Simulation summary

formula & space group & system & expt. & theory & remark & result \\
\hline
NiRu₄ (110) & Immm & 8.6 Å film & - & SOGGA & - & work function 5.1 eV \\
AlGaGe₂S₆ & P312 & - & - & DFT-LDA & doubtful: it includes the strain energy of another functional's geometry & formation energy -0.6 eV/atom \\
IPdTe & P4₂/mmc & selenium substituting for tellurium, 1 in 8 & - & HISS & doubtful: the cells may differ in a second way, such as a distortion that only some of them made, so their differences needn't come from the stated change & density of states within about 0.4 eV of the Fermi level 0.117 states/eV per atom \\
triclinic hilgardite (B₅Ca₂ClH₂O₁₀) & P1 & - & - & RS-DDH & - & calculated widest gap near the Fermi level 8.501 eV; calculated gap between filled and empty levels 8.501 eV \\
CrTiZrN3 & I4mm & (110) surface, 4.3 Å film & - & hybrid DFT (HSE06) & - & calculated band gap 0.0 eV \\
MoSe₄Ta & - & nanosheet & - & r2SCAN+SOC & - & calculated widest gap near the Fermi level 0.890 eV; calculated gap between filled and empty levels 0.204 eV \\
BaRuIrGe2 & I-4m2 & (100) surface, 8.5 Å film & - & TASK & - & ionization potential 3.4 eV \\
Ga₆PtSr & P4/mmm & - & - & DFT (PBEsol) & - & density of states within about 0.4 eV of the Fermi level 0.292 states/eV per atom \\
chromyl fluoride & P2₁/c & vanadium substituting for chromium, 1 in 8 & - & rVV10 & - & net spin moment of the cell 1 μB; largest spin moment on one atom 0.487 μB \\
Ba₈La (100) & I4/mmm & 19.0 Å film & - & WC & - & calculated band gap 0.0 eV \\
B₂Ta₃ (101) & P4/mbm & 5.8 Å film & - & DFT (r2SCAN) & - & surface energy 3.8 J/m2 \\
SbSeU & P4/nmm & - & saturation moment per atom = 0.56 μB (5 K, spontaneous moment from easy-axis magnetisation) & DFT (PBEsol) & - & magnetic moment 0.9 μB/atom \\
CNbSnTi & P3̄m1 & neutral carbon vacancy (next to 6 Nb), 32-atom cell & - & DFT (PBEsol) & - & density of states within about 0.4 eV of the Fermi level 0.507 states/eV per atom \\
Co₅Cr & - & thin film exposing the (100) face, about 7 Å thick ({110} on the underlying cubic axes), with Fe for the outermost Co & - & DFT-LDA & doubtful & work function 4.1 eV \\
chalcopyrite magnesium germanium phosphide & - & vanadium substituting for magnesium, 1 in 8 & - & DFT (PBEsol) & - & substitution energy 1.6 eV \\
HfTiCoIn & P4mm & (110) surface, 8.4 Å film & - & vdW-DF2 & doubtful: it includes the strain energy of another functional's geometry & surface energy 0.9 J/m2 \\
BaNiPb₆PtSr & Amm2 & - & - & DFT (r2SCAN) & - & transverse speed of sound in a polycrystal 1.197 km/s; elastic Debye temperature 131.4 K \\
Sr4Sn2Bi5 & P2/m & - & - & DFT (PBEsol) & - & bulk modulus 38 GPa \\
Ba₂CuLiP₂ (112̄0) & P6̄m2 & 6.4 Å film & - & DFT (PBEsol) & - & surface energy 0.8 J/m2 \\
NZnZr₂ & R3̄m & titanium substituting for zirconium, 1 in 14 & - & r2SCAN+rVV10 & - & density of states within about 0.4 eV of the Fermi level 0.438 states/eV per atom \\
Ag₇Au₃ & C2/m & - & - & hybrid DFT (HSE06) & - & calculated band gap 0.0 eV \\
GeIr (110) & Pnma & 9.0 Å film & - & DFT (PBEsol) & - & density of states within about 0.2 eV of the Fermi level 0.491 states/eV per atom \\
La₂Rh₄ScSi₃ & C222 & silver substituting for rhodium (site 2 of 3), 1 in 12 & - & DFT (PBEsol) & - & density of states within about 0.4 eV of the Fermi level 0.628 states/eV per atom \\
LaS₄Tl₂Y & P2/m & - & - & DFT (r2SCAN) & - & calculated widest gap near the Fermi level 1.942 eV; calculated gap between filled and empty levels 1.942 eV \\
FO₃SeY & P2₁/c & - & - & hybrid DFT (HSE06) & - & formation energy -2.5 eV/atom \\
V2Pd3 & Cmcm & (001) surface, 4.3 Å film & - & DFT (r2SCAN) & - & mean distance to the nearest neighbour 2.419 Å; distance between the film's outermost nuclei 2.299 Å; shortest distance between two atoms 2.259 Å \\
InAlSbAs & P3m1 & (11-20) surface, 17.3 Å film & - & DFT (PBEsol) & - & electron affinity 4.3 eV \\
BaAu2GaAl & P4/nmm & (100) surface, 9.2 Å film & - & hybrid DFT (HSE06) & - & density of states within about 0.2 eV of the Fermi level 0.554 states/eV per atom \\
BeO & F-43m & - & BeO (P63mc): volume = 6.90 Å³/atom (diffraction) & hybrid DFT (HSE06) & - & volume 7 Å³/atom \\
SSeZn₂ & Cm & neutral selenium vacancy (site 1 of 3), 36-atom cell, from the pure elements & - & PET-OMAD-S (machine-learned potential) & - & formation energy 3.4 eV \\
In₇Mg & Fm3̄m & aluminum substituting for magnesium, 1 in 4 & - & DFT (PBEsol) & - & substitution energy 0.8 eV \\
Ge₂LaNiPd (100) & P4/nmm & 8.4 Å film & - & hybrid DFT (HSE06) & - & density of states within about 0.2 eV of the Fermi level 0.268 states/eV per atom \\